MoO6Re (Cmmm), +1.5% biaxial strain in the (100) plane, other dimensions held by DFT (PBE) → mean distance to the nearest neighbour 1.900 Å, shortest distance from Mo to its first shell of neighbours 1.899 Å, longest distance from Mo to its first shell of neighbours 1.954 Å
SrZrSe3 (P63/mmc), at 2 GPa by DFT (PBEsol) (remark: doubtful) → density of states within about 0.2 eV of the Fermi level 0.296 states/eV per atom
TlAlF4 (I4/mcm), +0.75% biaxial strain in the (110) plane by DFT (PBEsol) → strain normal to the (110) plane -0.174 %
ordered LiCl0.8Br0.2 (Immm), -1.2% biaxial strain in the (010) plane by HSE06@PBE → calculated smallest direct gap 6.923 eV
GeO6SiSn (P2) by DFT (PBEsol) (remark: doubtful) → hole mass (harmonic mean over directions) 2.568 m_e
Au5Pd3Sn8 (P-3m1), +1.5% biaxial strain in the (0001) plane by DFT (r2SCAN) → lattice constant a 4.282 Å, lattice constant c 22.25 Å, density 10.59 g/cm³, mean distance to the nearest neighbour 2.779 Å, shortest distance from Au to its first shell of neighbours 2.755 Å, longest distance from Au to its first shell of neighbours 2.881 Å
GeLi2MoSe6 (R-3) by DFT (r2SCAN) → density 5.283 g/cm³, mean distance to the nearest neighbour 2.532 Å, lattice constant a 6.494 Å, lattice constant c 16.94 Å, mean distance from the Se site to its 3 nearest neighbours 2.557 Å
C5NbTa2V2 (Immm), +2.4% uniaxial strain along [010] by DFT (PBE) → density of states within about 0.2 eV of the Fermi level 0.472 states/eV per atom, energy relative to the unstrained cell 10.61 meV/atom, uniaxial stress, positive in tension 13.59 GPa
In2GaAs3 (I-4m2), -1.6% biaxial strain in the (001) plane by PET-OMat-S (machine-learned potential) (remark: without LO-TO splitting) → highest zone-center phonon frequency 236 cm-1
R8 Si (R-3), -2% biaxial strain in the (0001) plane by DFT (PBE) (remark: without LO-TO splitting) → highest zone-center phonon frequency 494 cm-1; vs lab value: unstrained Si (Fd-3m): highest zone-centre phonon 523 cm⁻¹ (298 K, Raman scattering)
Zn3SiO5 (P4/nmm), +0.5% biaxial strain in the (001) plane by PET-OMAD-S (machine-learned potential) → volume 10.6 Å³/atom
BaSeS (Cc) by DFT-LDA → calculated band gap 0.88 eV
PbSb2Te4, sheet by DFT (r2SCAN) → electron affinity 4.15 eV
cubic BaMoO3 by SCAN → volume 13.2 Å³/atom
HfO5W (C2), +3.6% biaxial strain in the (100) plane by DFT (PBEsol) (remark: doubtful: two programs disagree under PBEsol) → energy relative to the unstrained cell 23.62 meV/atom
B2 GdMg by DFT (PBEsol) → lattice constant a 3.780 Å, density 5.582 g/cm³, mean distance to the nearest neighbour 3.274 Å; vs lab value: a = 3.824 Å (CsCl type, 298 K), density 5.442 g/cm³ (CsCl type, powder, 302 K, X-ray diffraction)
SeTeW (P-6m2), +1.5% biaxial strain in the (0001) plane by rev-vdW-DF2 → hole mass (harmonic mean over directions) 0.612 m_e, energy relative to the unstrained cell 5.947 meV/atom, mean in-plane stress, positive in tension 2.641 GPa
KO6Ti2Y (P4/mmm) by DFT (PBE) (remark: doubtful) → hole mass (harmonic mean over directions) 1.190 m_e
WMoSe4 (P-6m2), +0.75% biaxial strain in the (0001) plane by PBE+D3(BJ) → lattice constant a 3.301 Å, lattice constant c 12.70 Å, density 8.251 g/cm³, mean distance to the nearest neighbour 2.534 Å, shortest distance from W to its first shell of neighbours 2.538 Å, longest distance from W to its first shell of neighbours 2.538 Å
lithium metagallate (LiGaO2) (I41/amd) by DFT-LDA → mean electron effective mass 0.35 m_e
MnNi (P4/mmm) by DFT-LDA (remark: doubtful) → density of states within about 0.4 eV of the Fermi level 1.046 states/eV per atom
GaInS3 (R3c), +3% biaxial strain in the (0001) plane by DFT (PBEsol) (remark: doubtful: the gap is so narrow that the bands may be crossed or inverted) → calculated band gap 0.06 eV; vs lab value: unstrained GaInS3 (P61): band gap 2.73 eV (imaging spectroscopic ellipsometry)
ordered Sc0.75Al0.25N (Cmmm), +2% uniaxial strain along [001], other dimensions held by DFT-LDA (remark: doubtful) → lowest optical phonon at the zone centre (negative if imaginary) 149.5 cm⁻¹
GeMg2N4Si (Pc) by PET-MAD-S 1.6+D3(BJ) (machine-learned potential) → volume 11.1 Å³/atom